Calculated properties

vanadium chromium carbide V4CrC4 in I4/m by r²SCAN -> E_form -0.54 eV atom⁻¹
TaBS in P-3m1 by r²SCAN -> E_form -1.02 eV atom⁻¹
cadmium indium tin phosphide CdIn2SnP4 in I-4 by r²SCAN+rVV10 -> E_form -0.25 eV atom⁻¹
ScGeSb in P4/nmm by r²SCAN+rVV10 -> E_form -0.57 eV atom⁻¹
tin oxide SnO in P213 by r²SCAN -> E_form -1.25 eV atom⁻¹; vs experiment: SnO (P4/nmm): formation enthalpy = -285.8 kJ/mol (298 K, Barin thermochemical tables)
Cs2WO2Cl2F2 in Imm2 by r²SCAN -> E_form -2.44 eV atom⁻¹
bismuth tin telluride BiSnTe2 in R-3m by r²SCAN+rVV10 -> E_form -0.14 eV atom⁻¹
CuCdBS3 in Cc by r²SCAN+rVV10 -> E_form -0.52 eV atom⁻¹
luzonite-type In3GaAs4 in P-43m by r²SCAN+rVV10 -> E_form -0.37 eV atom⁻¹
Cu2Be5SiO8 in P2/m by r²SCAN+U -> E_form -2.53 eV atom⁻¹
LuVO3 perovskite by r²SCAN+U -> E_form -3.25 eV atom⁻¹
magnesium gallium oxide MgGa2O4 in P213 by r²SCAN -> E_form -2.37 eV atom⁻¹
tantalum oxide Ta2O5 in C2 by r²SCAN+rVV10 -> E_form -2.73 eV atom⁻¹; vs experiment: Ta2O5 (phase not stated): formation enthalpy = -488.8 kcal/mol (298 K, combustion calorimetry)
LiTaO2 in R3m by HSE06 -> E_form -2.44 eV atom⁻¹
ordered Cs0.5K3.5Br in R-3m by r²SCAN -> E_form -0.78 eV atom⁻¹
tantalum carbide Ta4C3 in P63/mmc by PBEsol -> E_form -0.66 eV atom⁻¹
strontium thorium vanadium oxide SrThV2O8 in Pc by r²SCAN -> E_form -3.21 eV atom⁻¹
Mg2Zr2(TeO6)(BO3)2 in C2 by r²SCAN -> E_form -2.74 eV atom⁻¹
galena (PbS) by r²SCAN+rVV10 -> E_form -0.67 eV atom⁻¹; vs experiment: formation enthalpy = -100.4 kJ/mol (298 K)
La12Sc7Ga12SbO48 in R-3 by r²SCAN -> E_form -3.13 eV atom⁻¹
BiNbOF6 in Aem2 by r²SCANh -> E_form -2.93 eV atom⁻¹
cotunnite-type ZrO2 by r²SCAN -> E_form -3.65 eV atom⁻¹; vs experiment: ZrO2 (phase not stated): formation enthalpy = -1097 kJ/mol (298 K)
Ta2V4O9 in P-1 by r²SCAN+U -> E_form -2.63 eV atom⁻¹
NaBr2Cl in Pnma by r²SCAN+rVV10 -> E_form -1.02 eV atom⁻¹